YbSiO$_{3}$ in No. 221 by HSE → calculated smallest valence-to-conduction band separation at the same k-point 1.55 eV, calculated band gap with SOC 0.91 eV, calculated SOC-corrected minimum direct gap 0.91 eV
3R beta-CuSCN by r²SCAN → hydrostatic pressure coefficient of the energy gap -71.7 meV/GPa, calculated band gap volume deformation potential 3.22 eV, calculated volume deformation potential of the minimum direct band gap -2.37 eV, bulk modulus −V(∂P/∂V) 44.9 GPa
Rb$_{2}$NaU$_{2}$O$_{7}$ in No. 63 by HSE → largest absolute integrated magnetization in any U atomic sphere 0.82 Bohr magnetons
Hg$_{3}$OCl$_{2}$ in No. 2 by r²SCAN+rVV10 → atomic volume 25 Å^3/atom
La$_{2}$CuPN in No. 11 by r²SCAN → C11 151 GPa, C12 60.9 GPa, C13 65.5 GPa, C22 192 GPa, C23 65.9 GPa, C33 156 GPa
Cs3MnH6 in Fm-3m by HSE → calculated energy band gap 0.0 eV
Na$_{3}$FeSe$_{3}$ in No. 14 by HSE → calculated energy band gap 2.4 eV
K3Na2I3Br2 in I4/mmm by r²SCAN+rVV10 → calculated energy band gap 4.0 eV
SrCu$_{2}$TiS$_{4}$ in No. 23 by r²SCAN shifted to the HSE06 gap → static refractive index n(0) 2.72, high-frequency dielectric constant 7.42, real part of the complex refractive index at 589 nm 3.06, long-wavelength birefringence 0.060, Δn(589 nm) 0.299, direct absorption onset at α = 1 μm⁻¹ 1.30 eV
Ba$_{6}$Au$_{3}$Sn in No. 11 by r²SCAN → density of states at the Fermi energy including spin-orbit interaction 0.70 per eV per atom
CsAsSe$_{2}$ in No. 61 by r²SCAN+rVV10 → atomic volume 34 Å^3/atom; vs experimental value: volume = 34.04 Å³/atom (diffraction)
Ca$_{3}$Ni$_{4}$B$_{4}$N$_{3}$ in No. 139 by r²SCAN → interband part of Im ε(ω) at a photon energy of 0.5 eV 10, interband part of Im ε(ω) at a photon energy of 0.75 eV 25, interband part of Im ε(ω) at a photon energy of 1 eV 11, interband part of Im ε(ω) at a photon energy of 1.25 eV 12, interband part of Im ε(ω) at a photon energy of 1.5 eV 13, interband part of Im ε(ω) at a photon energy of 2 eV 12
Sr2LaBiO6 in R-3 by r²SCAN → mean Bader effective charge Q$_{B}$ of Sr 1.62 e, mean Bader effective charge Q$_{B}$ of La 2.12 e, mean Bader effective charge Q$_{B}$ of Bi 2.58 e, mean Bader effective charge Q$_{B}$ of O -1.32 e
SrMgCl$_{4}$ in No. 88 by r²SCAN+rVV10 → magnitude of the Mg quadrupole coupling constant 4.17 MHz, max. NQR freq. (Mg) 1.25 MHz, main component V$_{zz}$ of the EFG tensor at Cl 5.72 ×10²¹ V/m², Cl quadrupolar asymmetry parameter η$_{Q}$ 0.74, magnitude of the Cl quadrupole coupling constant 11.3 MHz, max. NQR freq. (Cl) 6.14 MHz
NiV$_{2}$Se$_{5}$ in No. 63 by HSE → calculated energy band gap 0.0 eV
La$_{3}$Ni$_{6}$P$_{5}$ in No. 59 by r²SCAN → calculated energy band gap 0.0 eV